With DFT (PBE), we obtain for Cs2NaGaCl6 (R-3m) an atomic volume of 30.0 Å³ per atom. Calculations on IrTaTe4 (#31) with PET-MAD-S 1.6+D3(BJ) (machine-learned potential) yield an atomic volume of 26.4 Å³ per atom. When Pt (Fm-3m) is measured, the volume is 15.09 Å³/atom (diffraction). With PET-OMAD-S (machine-learned potential), we obtain for Pt (#225) an atomic volume of 15.0 Å³ per atom. Calculations on HfN3Zr2 (#139) with DFT (PBE) yield an atomic volume of 12.0 Å³ per atom. In experiments on O2Si (P41212), the volume is 14.27 Å³/atom (296 K, diffraction). With Tersoff (force field), we obtain for α-cristobalite O2Si an atomic volume of 15.3 Å³ per atom. Calculations on AlAs3In3Sb (#160) with MACE-MPA-0 (machine-learned potential) yield an atomic volume of 29.5 Å³ per atom. With DFT (PBEsol), we obtain for Br2Cl7FNa8Tl2 (#6) an atomic volume of 23.5 Å³ per atom. With PET-OMAD-S (machine-learned potential), we obtain for ordered Zr0.5Ti0.5Si (#31) an atomic volume of 15.9 Å³ per atom. With PET-OMAD-S (machine-learned potential), we obtain for Sn3Ge (Cc) an atomic volume of 28.5 Å³ per atom. Calculations on Ge3SnSi2N8 (C2) with MACE-MPA-0 (machine-learned potential) yield an atomic volume of 11.7 Å³ per atom. With DFT (r2SCAN), we obtain for Ta3MoWC5 (Imm2) an atomic volume of 10.8 Å³ per atom. Calculations on AlAs2In4P2Sb (#5) with DFT (PBEsol) yield an atomic volume of 26.9 Å³ per atom.